Computed values

We ran optB88-vdW on Cd8Se3Te5 in P3m1 (remark: doubtful: it includes the strain energy of another functional's geometry) and found that its formation energy is -0.45 eV/atom. When MgTeMoO6 (P21212) is measured, the volume is 13.12 Å³/atom (296 K, diffraction). When MgTeMoO6 in P21212 is calculated with r2SCAN+rVV10, the volume is 12.9 Å³/atom. When KAt in Fm-3m is calculated with HSE06, the computed smallest direct gap is 3.880 eV. When Al6Se5S in P3m1 (+1.5% biaxial strain in the (0001) plane) is calculated with HSE06+D3, the strain normal to the (0001) plane is -1.005 %. We ran r²SCAN on NiCoGeSi3 in R3m and found that its computed band gap is 0.00 eV. When MgGeO3 (ilmenite, R-3) is measured, the density is 4.97 g/cm³. We ran r²SCAN on orthorhombic perovskite MgGeO3 and found that its density is 5.249 g/cm³, its mean distance to the nearest neighbour is 1.920 Å, its lattice constant a is 5.131 Å, its lattice constant b is 7.233 Å, its lattice constant c is 4.943 Å and its mean distance from the Ge site to its 6 nearest neighbours is 1.900 Å. We ran optB88-vdW on 1T-NbSe2 (-2.4% [11-20] uniaxial strain) and found that its density of states within about 0.2 eV of the Fermi level is 0.599 states/eV per atom, its mean Fermi velocity is 4.553 10⁵ m/s, its energy relative to the unstrained cell is 4.528 meV/atom and its uniaxial stress, positive in tension is -2.907 GPa. We ran r2SCAN+D3(BJ)-ATM on C13H10N4O5 in C2 (+3% (010) biaxial strain) and found that its mean electron effective mass is 3.93 m_e.